DFT results

DFT-HSE06 run on Tl2Te3 (C2/c) finished: calculated min. direct gap = 1.10 eV, calculated electronic band gap E_g with SOC included = 0.68 eV [observed: band gap = 0.7 eV (single crystal, conductivity and Hall effect), band gap = 0.7 eV]